Formula & Symmetry & Method & Atomic volume [Å^3/atom] & experiment \\
\hline
terbium thiophosphate & I41/acd & DFT-r2SCAN & 23 & volume 22.71 Å³/atom (diffraction) \\
PdPtBi6 & C2/m & r2SCAN+rVV10 & 30 & - \\
RaSrAl4O8 & Imm2 & DFT-r2SCAN & 14 & - \\
Y2NiGa7 & P4mm & DFT-r2SCAN & 18 & - \\
Y4FeGa & P-1 & DFT-r2SCAN & 26 & - \\
IrS4 & P21/c & r2SCAN+rVV10 & 19 & - \\
ordered Hf0.5Zr1.5Pd & P4mm & DFT-r2SCAN & 20 & - \\
Ba2GaBiAs & P21/m & r2SCAN+rVV10 & 36 & - \\